Calculated properties

When a (11-20)-oriented MgLuAlO4 surface (R3m, no. 160) (slab thickness = 5.0 Å) is calculated with DFT-r2SCAN, the calculated minimum direct energy gap is 3.688 eV.

When a (001)-oriented ordered Mg0.5Zn0.5SiO3 surface (C2/c, no. 15) (slab thickness = 9.9 Å) is calculated with DFT-r2SCAN, the calculated minimum direct energy gap is 3.140 eV.

When bulk AgF2 (alpha-AgF2, Pbca) is measured, the band gap is 2.2 eV (ceramic, spectroscopic ellipsometry). We ran HISS+SOC on a (100)-oriented AgF2 surface (I4/mcm, no. 140) (slab thickness = 8.3 Å) and found that its calculated minimum direct energy gap is 1.146 eV.

Measurements on bulk BaTa2O6 (tetragonal, P4/mbm) find a band gap of 3.8 eV. We ran HISS+SOC on a (110)-oriented BaTa2O6 surface (C2/m, no. 12) (slab thickness = 14.3 Å) and found that its calculated minimum direct energy gap is 6.523 eV.

We ran DFT-HSE06 on a (100)-oriented Tl2TiO3 surface (Pnma, no. 62) (slab thickness = 12.6 Å) (remark: doubtful: the cells may differ in a second way, such as a distortion that only some of them made, so their differences needn't come from the stated change) and found that its calculated minimum direct energy gap is 3.344 eV.

We ran DFT-HSE06 on KNaZnO2 (C2/c) and found that its calculated minimum direct energy gap is 3.396 eV.

We ran DFT-HSE06 on anticotunnite Li2S and found that its calculated minimum direct energy gap is 5.175 eV.

When a (100)-oriented TeSe5 surface (C2, no. 5) (slab thickness = 5.3 Å) is calculated with HSE06@PBE, the calculated minimum direct energy gap is 1.516 eV.